{"formula": "tetragonal GdCo2Si2", "sg": "I4/mmm, no. 139", "case": "under uniaxial strain of -2.4% in the [001] direction", "xc": "DFT (PBE)", "density of states within about 0.2 eV of the Fermi level [states/eV per atom]": 0.701, "spin polarisation near the Fermi level [%]": 15.95, "largest spin moment on one atom [μB]": 6.793, "energy relative to the unstrained cell [meV/atom]": 4.763, "uniaxial stress, positive in tension [GPa]": -4.069}
{"formula": "trigonal Al3Cu2", "sg": "P-3m1, no. 164", "xc": "SevenNet-l3i5 (machine-learned potential)", "energy of formation [eV/atom]": -0.18}
{"formula": "tetragonal BaCaHf2O6", "sg": "I4mm, no. 107", "xc": "DFT (r2SCAN)", "mean electron mass [m_e]": 0.61}
{"formula": "PtPdZn2", "sg": "Pmmm", "xc": "WC", "energy of formation [eV/atom]": -0.57}
{"formula": "tetragonal Sr2ZrHfO6", "sg": "P4/mmm, no. 123", "xc": "SevenNet-0 (machine-learned potential)", "volume [Å³/atom]": 14.5}
{"formula": "body-centered cubic Ag", "xc": "DFT (PBEsol)", "density of states within about 0.2 eV of the Fermi level [states/eV per atom]": 0.279, "mean Fermi velocity [10⁵ m/s]": 13.77, "elastic constant C11 [GPa]": 108.7, "elastic constant C12 [GPa]": 119.4, "elastic constant C44 [GPa]": 69.06}
{"formula": "monoclinic Zr2Ti3N5", "sg": "C2/m, no. 12", "xc": "DFT (r2SCAN)", "volume [Å³/atom]": 10.6}
{"formula": "Hg4CdSeTe4", "sg": "I-4", "xc": "DFT (r2SCAN)", "density [g/cm³]": 7.288, "mean distance to the nearest neighbour [Å]": 2.768, "lattice constant a [Å]": 10.27, "lattice constant c [Å]": 6.502, "mean distance from the Cd site to its 4 nearest neighbours [Å]": 2.833}
{"formula": "trigonal InGaSb2", "sg": "P3m1, no. 156", "xc": "SevenNet-l3i5 (machine-learned potential)", "bulk modulus [GPa]": 35}
{"formula": "PtSe2", "case": "two-dimensional (2D) nanosheet", "xc": "HSE03", "computed smallest direct gap [eV]": 2.083}
{"formula": "zinc-blende CuCl", "sg": "F-43m, no. 216", "case": "under uniaxial strain of -1% in the [001] direction", "xc": "DFT (PBEsol)", "lowest optical phonon at the zone centre (negative if imaginary) [cm⁻¹]": 164.5}
{"formula": "trigonal ZnGeN2", "sg": "P3m1, no. 156", "case": "ε_biax = +2.25% in the (0001) plane", "xc": "hybrid DFT (HSE06)", "computed smallest direct gap [eV]": 0.287, "experiment": "unstrained ZnGeN2 (Pna21): band gap 3.2 eV (powder, diffuse reflectance at room temperature)"}